Compound, Space group, Functional, Result, measured
V3B2, P4/mbm, r²SCAN, volume per atom 10 Å^3/atom, volume = 10.02 Å³/atom (diffraction)
LiSr4B3N6, Im-3m, DD-r2SCANH with spin-orbit coupling, calculated band-gap energy 4.2 eV, -
HfNI, R-3m, r2SCAN+rVV10, formation energy -1.6 eV/atom, -
SbOF3, Cmc21, HSE06+D3, magnetic moment 0.0 μ_B/atom, -